First-principles data

* hexagonal TaFeGe [P$\bar{6}$2m, No. 189], treated as non-magnetic: DFT-LDA (remark: doubtful: it includes the strain energy of another functional's geometry) total energy with respect to the ferromagnetically initialised solution -0.24 meV per Fe atom
* tetragonal ordered Ga$_{0.5}$Al$_{0.5}$N [P4/mmm, No. 123]: DFT-LDA V/N 8.6 Å³/atom
* cubic PtAu [Fd$\bar{3}$m, No. 227]: DFT (PBE) electronic density of states near the Fermi level (within about 0.4 eV) 0.625 states/eV per atom
* bcc Fe [Im-3m]: DFT (PBE) electronic density of states near the Fermi level (within about 0.2 eV) 0.968 states/eV per atom, mean Fermi velocity ⟨v$_{F}$⟩ 3.972 10⁵ m/s, spin polarization around the Fermi energy 45.84 %, Hill-averaged shear modulus G$_{H}$ 81.27 GPa, E$_{VRH}$ 212.7 GPa, stiffness matrix element C11 268.5 GPa; vs expt.: shear modulus = 82 GPa (α, 293 K), Young's modulus = 200 GPa (bcc, average), C11 = 237 GPa (α, single crystal)
* HfMoTe$_{4}$, two-dimensional crystal: DFT (PBEsol) WF 5.07 eV
* CdZnS2 [P3m1]: PBE+D4 V/N 22.2 Å³/atom
* zinc-blende GaP [F-43m], +4.5% shear strain between [110] and [001]: PBEsol+D3(BJ) (remark: without LO-TO splitting) top zone-centre optical mode 381 cm⁻¹; vs expt.: unstrained GaP (F-43m): highest zone-centre phonon = 366 cm⁻¹ (300 K, infrared reflectivity)
* orthorhombic MnP [Pnma, No. 62], +1.5% [010] uniaxial strain: PET-OMat-S (machine-learned potential) elastic strain energy 1.524 meV per atom, axial stress under uniaxial loading (tensile positive) 2.592 GPa
* trigonal CaGaGeH [P3m1, No. 156], (0001) in-plane biaxial strain of +2%, no out-of-plane cell relaxation: DFT (PBE) (remark: without LO-TO splitting) top zone-centre optical mode 1142 cm⁻¹
* Cu [Fm-3m], +3% uniaxial strain along [111]: DFT (PBEsol) total DOS at the Fermi energy 0.301 states/eV per atom, mean Fermi velocity ⟨v$_{F}$⟩ 10.84 10⁵ m/s, elastic strain energy 7.534 meV per atom, axial stress under uniaxial loading (tensile positive) 6.565 GPa
* trigonal ordered Si$_{0.5}$Ge$_{0.5}$ [P3m1, No. 156], under uniaxial strain of +2% in the [0001] direction, other dimensions fixed: hybrid DFT (HSE06) calculated E$_{g}$^dir 1.529 eV
* trigonal ordered ZnS$_{0.5}$Se$_{0.5}$ [P3m1, No. 156], -1% [0001] uniaxial strain: HSE06@PBE calculated band gap E$_{g}$ 2.56 eV
* ilmenite TiFeO3 [R-3], -1.2% biaxial strain in the (0001) plane: DFT (PBE) V/N 10.4 Å³/atom; vs expt.: unstrained TiFeO3 (R-3): volume = 10.53 Å³/atom (diffraction)
* elpasolite Cs2AgInCl6: DFT (PBEsol) V/N 28.0 Å³/atom; vs expt.: volume = 28.68 Å³/atom (213 K, diffraction)
* orthorhombic Sn$_{2}$CSi$_{5}$ [Cmm2, No. 35], -1.5% [010] uniaxial strain: revPBE+D3(BJ) V/N 19.6 Å³/atom
* orthorhombic K$_{2}$TeOF$_{4}$ [Cmcm, No. 63]: PET-OMAD-S (machine-learned potential) V/N 18.4 Å³/atom; vs expt.: volume = 17.95 Å³/atom (diffraction)